Computed values

Calculations on MoZn3 (Pmm2, #25) with vdW-DF-cx yield a theoretical electronic band gap of 0.00 eV.
Calculations on CdCu4O6Zn (Pmm2, #25) with DFT-PBEsol yield a minimum optical phonon frequency ω_min at the Γ point (imaginary modes negative) of 64.08 1/cm.
Calculations on Pt3Ti5 (Im-3m, #229) (constrained to the Ti5Rh3 lattice) with DFT (LDA) yield an average DOS within approximately ±0.2 eV of the Fermi level of 0.809 states/eV per atom.
Calculations on BaSr2Zr3O9 (P4/mmm) with DFT-HSE06 (remark: doubtful) yield a theoretical electronic band gap of 4.79 eV.
With MACE-MPA-0 (machine-learned potential), we obtain for ScTaO4 (Cmmm) a cell volume per atom of 12.2 Å³/atom.
Calculations on O4ScY (Cm, #8) with DFT-HSE06 yield a theoretical direct band gap of 5.619 eV.
With HISS, we obtain for rhombohedral LaAlO3 (R-3c) (-1.5% biaxial strain in the (0001) plane) a theoretical direct band gap of 5.964 eV. In experiments on unstrained LaAlO3 (R-3c), the band gap is 5.6 eV (single crystal, optical measurement).
Calculations on HgSe (Pnma) (-1.5% biaxial strain in the (100) plane) with PET-OMAD-S+D3(BJ) (machine-learned potential) (remark: doubtful: it relaxed to a cell whose proportions differ from the given one's by over 8%) yield a cell volume per atom of 24.6 Å³/atom. As measured, unstrained HgSe (F-43m) has a volume of 28.07 Å³/atom (diffraction).
With OFR2, we obtain for NaH3N3C3O3Cl (R3m) (remark: doubtful) a conduction-band effective mass of 5.20 m₀.
Calculations on AgGa2LiSe4 (I-42m, #121) (constrained to the LiAgGa2S4 lattice) with r²SCAN+D3(BJ) yield an average high-frequency dielectric constant of 6.458 and an isotropically averaged refractive index n(λ → ∞) of 2.541.
With DFT-r2SCAN, we obtain for Ti3MoCuNi (I4/mmm) a cell volume per atom of 14.5 Å³/atom.
Calculations on Ba2O6PbSn (C2/m, #12) with DFT-PBEsol yield a mean Pb–neighbor distance (6 nearest neighbors) of 2.172 Å and a mean Sn–neighbor distance (6 nearest neighbors) of 2.071 Å.